DFT results

| Crystal | Space group | System | Functional | Volume per atom [Å^3/atom] | measured |
|---|---|---|---|---|---|
| 4H-SiC | P63mc | at 15 GPa | GFN1-xTB (tight binding) | 10.6 | SiC (R3m) at ambient pressure: volume 10.33 Å³/atom (diffraction) |